Simulation summary

Within DFT (PBE), In<sub>2</sub>Al<sub>5</sub>As<sub>5</sub>Sb<sub>2</sub> (space group R3m) is found to have a volume of 27.0 Å³/atom. Li<sub>2</sub>O (space group Pn-3m) was studied in PET-OMAD-S (machine-learned potential), where its volume equals 11.8 Å³/atom. Experiment gives Li2O (Fm-3m) a volume of 8.18 Å³/atom (diffraction). Within PET-MAD-S 1.6+D3(BJ) (machine-learned potential), HfMoO<sub>5</sub> (space group Pm) (uniaxial [100] strain of -1.5%) is found to have a volume of 13.2 Å³/atom. Y<sub>2</sub>SbTe<sub>2</sub>S (space group P-3m1) was studied in r2SCAN meta-GGA, where its volume equals 28.2 Å³/atom. Within AM05, Ge2Si (space group C2/m) is found to have a volume of 22.0 Å³/atom. Within DFT (PBEsol), TiMoCo<sub>4</sub> (space group F-43m) (uniaxial [111] strain of +1.5%) is found to have a volume of 11.8 Å³/atom. Ba<sub>3</sub>SnTi<sub>2</sub>O<sub>9</sub> (space group P4/mmm) was studied in DFT (PBE), where its volume equals 13.6 Å³/atom. Ge<sub>2</sub>SiC (space group Pmm2) (under 7.5 GPa) was studied in GFN1-xTB (tight binding), where its volume equals 16.8 Å³/atom. Within DFT (PBE), TiSi (space group Cmmm) is found to have a volume of 14.6 Å³/atom. Within PBE+D3(BJ), CuGaBr<sub>4</sub> (space group P2/m) is found to have a volume of 24.8 Å³/atom. Within DFT (PBE), wolframite-type FeWO<sub>4</sub> (uniaxial [001] strain of -1.6%) is found to have a volume of 11.2 Å³/atom. Measurements on unstrained FeWO4 (P2/c) find a volume of 11.26 Å³/atom (diffraction). Within PBE+D3, zinc-blende CdS is found to have a volume of 25.4 Å³/atom. Experiment gives it a volume of 24.81 Å³/atom (diffraction).